Calculated properties

DFT-r2SCAN gives LuPtIn [P-62m] an E_form of -1.09 eV/atom.

DFT-r2SCAN predicts that MgPt5As [P4/mmm] has an E_form of -0.54 eV/atom.

DFT-r2SCAN predicts that TaPt6Zn [P4/mmm] has an E_form of -0.64 eV/atom.

DFT-r2SCAN gives BaPd2P2 [I4/mmm] an E_form of -0.82 eV/atom.

DFT-r2SCAN predicts that Cd4ZnTe5 [I-4] has an E_form of -0.57 eV/atom.

r²SCAN+rVV10 predicts that CaGa2Te4 [I422] has an E_form of -0.79 eV/atom.

DFT-r2SCAN gives V2NiAs3 [C2/m] an E_form of -0.52 eV/atom.

r²SCANh gives Lu2Si2O7 [C2/m] an E_form of -3.52 eV/atom.

Experiment gives BP (F-43m) a formation enthalpy of -115 kJ/mol (give or take 0.024, from β-rhombohedral boron and white phosphorus, at 298 K, by fluorine combustion calorimetry). DFT-r2SCAN gives zinc-blende BP an E_form of -0.48 eV/atom.

DFT-HSE06 gives In2AlP3 [I-4m2] an E_form of -0.46 eV/atom.

rev-vdW-DF2 gives Ga2Se5 [C2/m] an E_form of -0.38 eV/atom.

As measured, GaTe (C2/m) has a formation enthalpy of -78.8 kJ/mol (298 K, calorimetry). HSE06+D3 predicts that β-GaTe has an E_form of -0.39 eV/atom.

DFT-r2SCAN gives Na8Si7O18 [R-3c] an E_form of -2.67 eV/atom.

DFT-r2SCAN predicts that LiSbTeO6 [P-31c] has an E_form of -1.45 eV/atom.

r²SCAN+rVV10 predicts that Ag2CdSnSeS3 [Pc] has an E_form of -0.43 eV/atom.

DFT-r2SCAN predicts that SrIr4Ge2 [P42/mnm] has an E_form of -0.45 eV/atom.